Simulation summary

Pb2NbTiO6 [R3m]
functional: vdW-DF-C09
remark: doubtful: it includes the strain energy of another functional's geometry
formation energy per atom: -2.54 eV/atom

Ge2HfTa [P4/mmm, No. 123]
functional: rev-vdW-DF2
remark: without LO-TO splitting
maximum zone-center phonon frequency (no LO-TO splitting): 249 1/cm

BiI3 [C2/m, No. 12]
functional: PBE+D3(BJ)
calculated band gap E_g: 2.30 eV
expt.: BiI3 (R-3): band gap = 1.67 eV

TiV [Cmmm], on the lattice of TiNb
functional: DFT (PBEsol)
lowest optical phonon frequency at Γ (imaginary shown as negative): -69.98 1/cm

Cd2SeTe [R-3m, No. 166]
functional: revPBE
average volume per atom: 26.7 A^3/atom

wurtzite AsGa [P63mc, No. 186], +1.2% biaxial strain in the (0001) plane
functional: GFN1-xTB (tight binding)
average volume per atom: 24.5 A^3/atom
expt.: unstrained AsGa (F-43m): volume = 22.59 Å³/atom (diffraction)

PbCdSSe [R3m], at 4 GPa
functional: DFT (PBEsol)
lowest optical phonon frequency at Γ (imaginary shown as negative): 75.08 1/cm

HfSi4Ti3 [Pm, No. 6], -1.5% biaxial strain in the (001) plane
functional: DFT (r2SCAN)
density of states within about 0.2 eV of the Fermi energy: 0.275 states/eV per atom
energy difference ΔE with respect to the unstrained lattice: 7.018 meV per atom
mean in-plane stress σ_∥ (positive = tensile): -4.664 GPa